Computed values

| compound | space group | system | functional | remark | result | observed |
|---|---|---|---|---|---|---|
| GeAsSe | - | two-dimensional structure, ε<sub>biax</sub> = +3% in plane | GGA-PBEsol | - | mean distance to the nearest neighbour 2.413 Å; height between the outermost atoms 3.358 Å; shortest distance from Se to its first shell of neighbours 2.382 Å; longest distance from Se to its first shell of neighbours 2.399 Å | - |
| Pb<sub>6</sub>S<sub>3</sub>SeTe<sub>2</sub> | C2/m | biaxial ε<sub>∥</sub> = -1%, (100) plane | LDA | doubtful: the gap is so narrow that the bands may be crossed or inverted | computed band gap 0.04 eV | - |
| TaWO<sub>5</sub> | Amm2 | - | PET-OMat-S (machine-learned potential) | - | volume 14.2 Å³ per atom | - |
| Pt<sub>4</sub>SiPb<sub>3</sub> | Pm | lattice fixed to that of Pt<sub>4</sub>SiGe<sub>3</sub> | r²SCAN | - | density of states within about 0.2 eV of the Fermi level 0.202 states/eV per atom | - |
| CoRuCu<sub>4</sub> | P4/mmm | - | AM05 | - | density of states at the Fermi level 1.367 states/eV per atom; spin polarisation near the Fermi level -69.43 %; largest spin moment on one atom 1.322 μB | - |
| β-Y2Si2O7 | C2/m | - | MACE-MPA-0 (machine-learned potential) | without LO-TO splitting | highest zone-center phonon 1030 cm⁻¹ | - |
| GaSbSTe2 | R3m | - | PBE+D3(BJ) | - | lowest optical phonon at the zone centre (negative if imaginary) 30.63 cm⁻¹ | - |
| TiVMoN<sub>3</sub> | P3m1 | P = 6 GPa | GGA-PBE | - | change in volume -1.862 % | - |
| ordered W<sub>0.25</sub>Mo<sub>0.75</sub>Se<sub>2</sub> | Pmm2 | - | rev-vdW-DF2 | - | lattice constant a 3.303 Å; lattice constant b 13.04 Å; lattice constant c 5.721 Å; density 7.438 g/cm³; mean distance to the nearest neighbour 2.541 Å; shortest distance from Mo to its first shell of neighbours 2.539 Å | - |
| rhombohedral LN | R3c | uniaxially strained by -2% along [11-20] | PET-MAD-S 1.6+D3(BJ) (machine-learned potential) | - | volume 10.3 Å³ per atom | unstrained LiNbO3 (R3c): volume 10.62 Å³/atom (diffraction) |
| In<sub>2</sub>ScGaO<sub>6</sub> | P-6m2 | - | GGA-PBEsol | without LO-TO splitting | highest zone-center phonon 646 cm⁻¹ | - |
| ZrMoN2 | R-3m | +1.5% uniaxial strain along [1-100] | GGA-PBE | - | computed band gap 0.00 eV | - |
| moissanite-6H (carborundum) | - | +2.4% biaxial (11-20) strain at constant perpendicular cell length | GGA-PBEsol | doubtful | energy relative to the unstrained cell 20.43 meV/atom | - |
| Tl<sub>4</sub>Fe<sub>3</sub>CoO<sub>8</sub> | P2 | - | PBE+U | - | magnetic moment 0.06 μB per atom | - |
| Sr2InNbO6 | P4/mmm | - | GGA-PBEsol | - | lattice constant a 4.072 Å; lattice constant c 8.237 Å; density 5.822 g/cm³; mean distance to the nearest neighbour 2.143 Å | - |
| NaH | Fm-3m | +0.5% biaxial strain in the (001) plane | SCAN | - | volume 13.7 Å³ per atom | unstrained NaH (Fm-3m): volume 14.53 Å³/atom (diffraction) |
| trigonal tellurium | P3<sub>1</sub>21 | - | GGA-PBEsol | doubtful | shear modulus (Hill average) 23.52 GPa; Young's modulus (Hill average) 58.11 GPa; elastic constant C11 53.90 GPa; elastic constant C12 13.10 GPa; elastic constant C13 33.72 GPa; elastic constant C33 88.43 GPa | shear modulus 16.7 GPa (polycrystal, 298 K), Young's modulus 41.3 GPa (298 K, crystallographic direction not reported), C11 34.4 GPa (trigonal, single crystal, 298 K), C12 9 GPa (single crystal, 293 K, ultrasonic), C13 24.9 GPa (trigonal, single crystal, constant electric field), C33 72.2 GPa (trigonal, adiabatic) |
| NbTiO4 | Cmmm | - | GGA-PBE | - | density of states within about 0.2 eV of the Fermi level 0.598 states/eV per atom | - |
| RuNi<sub>3</sub>Si<sub>4</sub> | R3 | - | GGA-PBEsol | - | density of states within about 0.2 eV of the Fermi level 0.329 states/eV per atom | - |
| copper indium ditelluride | C2/m | - | GGA-PBEsol | doubtful: it includes the strain energy of another functional's geometry | formation energy -0.11 eV per atom | CuInTe2 (I-42d): formation enthalpy -107.1 kJ/mol |
| ordered Ga<sub>0.75</sub>Al<sub>0.25</sub>N | P3m1 | - | GGA-PBE | - | shear modulus (Hill average) 108.3 GPa; Young's modulus (Hill average) 269.8 GPa; elastic constant C11 335.9 GPa; elastic constant C12 115.5 GPa; elastic constant C13 82.28 GPa | - |
| Ni2InSb | Immm | - | GGA-PBE | - | lattice constant a 4.426 Å; lattice constant b 4.697 Å; lattice constant c 6.352 Å; density 8.902 g/cm³; mean distance to the nearest neighbour 2.716 Å; shortest distance from Ni to its first shell of neighbours 2.707 Å | - |
| zinc-blende gallium bismide | F-43m | - | GGA-PBEsol | - | density of states within about 0.2 eV of the Fermi level 0.098 states/eV per atom | - |
| MgZnO2 | Cm | - | GGA-PBEsol | - | static dielectric constant 7.5 | - |
| Pb<sub>2</sub>TiTaO<sub>6</sub> | P4/mmm | - | GGA-PBE | doubtful | largest spin moment on one atom 0.355 μB | - |
| ordered Mg<sub>1.5</sub>Zn<sub>1.5</sub>Ga<sub>2</sub>N<sub>4</sub> | C2 | - | r²SCAN | - | hole mass (harmonic mean over directions) 0.502 m_e | - |
| ordered In<sub>2</sub>S<sub>2.5</sub>Se<sub>0.5</sub> | C2 | biaxial ε<sub>∥</sub> = +0.8%, (010) plane | GGA-PBE | - | longest distance from Se to its first shell of neighbours 2.790 Å; strain normal to the (010) plane -0.805 % | - |
| ordered PtGe<sub>0.5</sub>Si<sub>0.5</sub> | P2<sub>1</sub>/c | - | GGA-PBE | - | mean distance from the Pt site to its first shell of neighbours 2.671 Å | - |
| ordered Rb<sub>0.5</sub>K<sub>0.5</sub>Br<sub>0.5</sub>I<sub>0.5</sub> | P4/mmm | - | revPBE+D3 | - | formation energy -1.93 eV per atom | - |
| PdNiGe | P3m1 | - | GGA-PBE | - | formation energy -0.30 eV per atom | - |
| Co<sub>6</sub>TiSiGe<sub>5</sub> | P6mm | uniaxially strained by +0.75% along [0001] | SevenNet-l3i5 (machine-learned potential) | - | volume 12.8 Å³ per atom | - |
| CuPt-type In<sub>0.5</sub>Ga<sub>0.5</sub>As | - | +3.6% biaxial (0001) strain at constant perpendicular cell length | PET-OMat-S (machine-learned potential) | without LO-TO splitting | highest zone-center phonon 218 cm⁻¹ | - |